DFT results

ScAlN<sub>2</sub> [P3m1], on the lattice of GaAlN2
functional: PBE0
calculated smallest direct gap: 5.078 eV

Al5BN6 [R3], -0.5% biaxial strain in the (0001) plane
functional: PBEsol
calculated band gap: 4.42 eV

In<sub>2</sub>GaN<sub>3</sub> [I-4m2]
functional: HSE06
calculated band gap: 1.07 eV

Ti<sub>7</sub>CrN<sub>8</sub> [P-3m1]
functional: PBE
net moment: 0.11 μB per atom

Ti2SeTe3 [P21/m]
functional: r²SCAN+D3(BJ)
density of states within about 0.4 eV of the Fermi level: 0.424 states/eV per atom

GeSi<sub>3</sub>O<sub>8</sub> [Cmmm], -3% biaxial strain in the (010) plane
functional: PET-MAD-S 1.6 (machine-learned potential)
remark: without LO-TO splitting
top optical phonon: 989 cm⁻¹

Pb4Sn3Ge [P-43m]
functional: PBEsol
calculated band gap: 0.00 eV

monoclinic HfO2 [P21/c], at 7.5 GPa
functional: GLLB-SC
mean electron mass: 1.37 electron masses

Cs<sub>2</sub>AgYF<sub>6</sub> [Fm-3m]
functional: r2SCAN
hole mass (harmonic mean over directions): 2.642 m_e

Ga<sub>3</sub>AlO<sub>6</sub> [Cm], +0.75% uniaxial strain along [001]
functional: GFN1-xTB (tight binding)
volume: 11.1 Å³ per atom

BiSbSe<sub>3</sub>, 2D sheet
functional: PBE0@PBE
calculated smallest direct gap: 2.055 eV

B-Ta<sub>2</sub>O<sub>5</sub>, +0.75% biaxial strain in the (010) plane
functional: PBEsol
volume: 12.1 Å³ per atom
measured: unstrained Ta2O5 (Pmmm): volume = 12.73 Å³/atom (diffraction)

RuCo [P3m1], +1.6% uniaxial strain along [0001]
functional: PBEsol
net moment: 0.59 μB per atom

Mg<sub>5</sub>Se<sub>2</sub>Te<sub>3</sub> [R-3m]
functional: PBE
remark: doubtful: the cell isn't fully relaxed
mean electron mass: 0.23 electron masses

HfZrS<sub>4</sub> [P-4m2]
functional: PBEsol
remark: without LO-TO splitting
top optical phonon: 375 cm⁻¹

RbCaInP2 [P-4m2], +2.4% biaxial strain in the (001) plane
functional: PBEsol
remark: without LO-TO splitting
top optical phonon: 307 cm⁻¹

aluminum trichloride [C2/m], (001)-plane biaxial strain: +2%, cell clamped out of plane
functional: PBE+D3(BJ)
static permittivity: 5.7

VNbSe<sub>4</sub>, 2D sheet
functional: PBEsol
remark: doubtful: it includes the strain energy of another functional's geometry
energy of formation: -0.76 eV per atom

MgCd<sub>4</sub>O<sub>5</sub> [I-4]
functional: MACE-MPA-0 (machine-learned potential)
elastic constant C44: 37.10 GPa

type-VIII clathrate Si, at 2 GPa
functional: PET-OMAD-S (machine-learned potential)
volume: 21.5 Å³ per atom
measured: Si (Fd-3m) at ambient pressure: volume = 20.02 Å³/atom (300 K, diffraction)

LaCoAl2 [Cmmm], +1% biaxial strain in the (001) plane
functional: PBEsol
volume: 19.9 Å³ per atom

SiGe [Pmna], -2% biaxial strain in the (001) plane
functional: PBEsol
energy relative to the unstrained cell: 8.390 meV/atom
mean in-plane stress, positive in tension: -3.199 GPa

TaWMo [P3m1]
functional: PBE
volume: 16.6 Å³ per atom

PbFe2ZrO6 [R3]
functional: PBEsol
remark: doubtful: it includes the strain energy of another functional's geometry
energy of formation: -1.82 eV per atom